Computed values

MgAl2SiN4 (Pc), face: (0 1 0) | a search for surface states (r2SCAN) | computed E_g(surface) 2.87 eV
NiGeTeO6 (P-31c) | r2SCAN+U | rigidity modulus 82 GPa | Young's modulus 211 GPa
InAlBi2 (I-42d) | r2SCAN+rVV10 | B_0 42 GPa
NiGe64 (R-3m), H(i) | r2SCAN | interstitial hydrogen binding energy -0.79 eV | V(host + one H atom) − V(host) 4.3 Å3 | M_tot(host cell + one H atom) − M_tot(host cell) 1 μB
wurtzite CdS (P63mc) | r2SCAN+rVV10 | volume per atom 25 Å³ per atom; vs experiment: volume = 25.12 Å³/atom (diffraction)
Ba4MgSi2N6 (Fddd) | HSE06 | computed VBM–CBM gap 2.6 eV
PbSb2O6-type SrSb2O6 (P-31m) | DD-r2SCANH with spin-orbit coupling | energy by which the lowest direct gap exceeds the band gap with the DD-r2SCANH functional 0.19 eV
Hf2ZrNi4Si4 (Immm), Si(i) | r2SCAN (remark: with the framework broken) | interstitial silicon binding energy -2.63 eV
Ag2CdSiSe3S (Cm), Cu(Cd) | the study of a defect (r2SCAN+rVV10, against HSE06's band edges, with one trapped carrier's self-interaction removed) | mid-gap defect formation energy in the most favourable chemical-potential limit 0.13 eV | formation energy of the defect on its preferred site (Fermi level at midgap, most favourable chemical potentials) 0.13 eV
VSi2O6 (C2/c), neutral V vacancy, V-rich | r2SCAN+U | defect formation energy 9.0 eV
Ba2GeTe2Se2 (P2_1/m), V(Se)^0 | r2SCAN | change in total cell magnetization due to one vacancy 0.00 μB
AgCuZnSnSe4 (I-4) | r2SCAN+rVV10 | volume per atom 24 Å³ per atom